DFT results

Formula	Space group	System	Method	Remark	Result	measured
triclinic BaPdI4O12	#1	substitutional F on the O site (FO) (site 4 of 12), 8.33% F	r²SCAN	doubtful: the result may have an error that comes from the set-up or the analysis	largest single-site spin moment (m_max) 0.157 Bohr magnetons	-
trigonal CsKSeF6	#149	neutral interstitial Se (Se_i), 27-atom cell	AM05	-	net spin magnetic moment per cell 2 Bohr magnetons; largest single-site spin moment (m_max) 1.748 Bohr magnetons	-
B1 uranium arsenide	-	(001) facet, 11.4 Å film	GGA-PBEsol	-	DOS within ~0.2 eV of E_F 2.785 states/eV per atom; spin polarisation of the electronic states near the Fermi level 78.40 %; largest single-site spin moment (m_max) 2.021 Bohr magnetons	-
Co2PtNi	I4/mmm	(100) surface, 3.6 Å film	LDA+SOC	doubtful: it includes the strain energy of another functional's geometry	surface energy γ 2.79 J/m^2	-
Sr2Ag2TeSBr2	Imma	-	r²SCAN	-	directionally averaged hole effective mass (harmonic mean) 0.698 m₀	-
monoclinic Sr2InSn	#11	substitutional La on the Sr site (LaSr) (next to 4 In and 3 Sn), 1 in 16	SOGGA	doubtful: it includes the strain energy of another functional's geometry	substitution energy E_sub -0.12 eV	-
rhombohedral Al6Ge5	#167	substitutional Zn on the Al site (ZnAl), 1 in 24	PET-MAD-S 1.6 (machine-learned potential)	-	substitution energy E_sub 0.16 eV	-
A15 Mo3Si	Pm-3n	V substituting for Si, 1 in 8	MS-B86bl	-	DOS within ~0.4 eV of E_F 0.560 states/eV per atom	-
tetragonal copper aluminum diselenide (CuAlSe2)	#84	(101) facet, 16.7 Å film	PBEsol+D3(BJ)	doubtful: it includes the strain energy of another functional's geometry	surface energy γ 0.58 J/m^2	-
Ni4InSn6	I-42m	-	PET-OMat-S (machine-learned potential)	without LO-TO splitting	highest-frequency Γ mode without LO–TO splitting 215 cm⁻¹	-
tetragonal Zr4Ru	#87	-	r²SCAN	-	V/N 20.7 Å³/atom	-
monoclinic LiSb3O8	#14	substitutional Pd on the Li site (PdLi), 1 in 4	r²SCAN+D3(BJ)-ATM	doubtful: the moment doesn't fit the electron count, so bands are partly filled on this k-mesh	net spin magnetic moment per cell 1.861 Bohr magnetons; largest single-site spin moment (m_max) 1.350 Bohr magnetons	-
monoclinic Li3Ba2NbN4	#15	(001) facet, 9.6 Å film	r²SCAN+SOC	-	computed band gap E_g 2.01 eV	-
WAg	Cmme	-	r²SCAN+SOC	-	DOS within ~0.2 eV of E_F 0.427 states/eV per atom; Fermi velocity averaged over the Fermi surface 5.588 10⁵ m/s	-
tetragonal TaCuGa2	#123	substitutional Hg on the Ga site (HgGa), 1 in 16	r²SCAN+SOC	-	DOS within ~0.4 eV of E_F 0.220 states/eV per atom	-
chalcopyrite magnesium silicon phosphide	-	-	B3LYP	-	V/N 21.3 Å³/atom	volume 20.65 Å³/atom (diffraction)